Computed values

Task: estimate the PBEsol result for the (100) surface of LaRhGeO (space group P4/nmm) (6.2 Å film).
Answer: work function 3.59 eV

Task: estimate the r2SCAN+D3(BJ)-ATM result for Hg$_4$MgSTe$_4$ (space group I-4m2, #119).
Answer: formation energy from the elements -0.34 eV per atom

Task: estimate the r2SCAN result for Ba2Ca2As2O (space group I4/mmm).
Answer: unit-cell parameter a 4.711 angstrom and lattice constant c 17.00 angstrom

Task: estimate the rev-vdW-DF2 result for strontium incorporated on the calcium sublattice in PtRh$_3$Ca$_2$ (space group R-3m, #166) (1 in every 8 substituted) (remark: doubtful: it includes the strain energy of another functional's geometry).
Answer: substitutional energy 0.48 eV

Q: What does r2SCAN give for neutral antisite tellurium on the lithium sublattice in NbLiTe$_2$ (space group P6$_3$/mmc, #194) (periodic cell with 32 atoms) (remark: doubtful)?
A: The total magnetization of the cell is 1 μ_B and the largest local spin magnetic moment μ$_{spin}$ is 0.229 μ_B.

Task: estimate the HSE06 result for MoWSeTe$_3$ (space group Pmn2$_1$, #31).
Answer: calculated minimum vertical band gap 1.300 eV and hole effective mass (harmonic mean over directions) 1.305 mₑ

Task: estimate the PBEsol result for scandium incorporated on the titanium sublattice in MoTiGe$_4$ (space group C2/m, #12) (1 in every 6 substituted).
Answer: average DOS within approximately ±0.4 eV of the Fermi level 0.398 states/eV per atom

Task: estimate the SOGGA result for GaAgMgCaSe$_4$ (space group I-4, #82).
Answer: formation energy from the elements -0.86 eV per atom

Task: estimate the HSE06 result for neutral antisite cesium on the potassium sublattice in Mg$_2$KCsSb$_2$ (space group P4mm, #99) (periodic cell with 24 atoms).
Answer: calculated widest gap in the density of states around E$_F$ 1.535 eV and calculated gap between the highest occupied and lowest unoccupied levels 1.535 eV

Q: What does r2SCAN give for barium incorporated on the strontium sublattice in Ru$_2$SrBGe$_2$ (space group P4/mmm, #123) (1 in every 4 substituted)?
A: The average DOS within approximately ±0.4 eV of the Fermi level is 0.376 states/eV per atom.

Q: What does HSE06 give for the (001) surface of Sc3SeS2 (space group Immm) (22.2 Å film)?
A: The calculated E$_g$ is 0.00 eV.

Q: What does HSE06 give for ordered Mg$_{0.5}$Zn$_{0.5}$O (100) (space group P4/nmm, #129) (4.5 Å slab)?
A: The calculated minimum vertical band gap is 1.407 eV.
When Mg0.5Zn0.5O (alloy, P63mc) is measured, the band gap is 4.5 eV (film).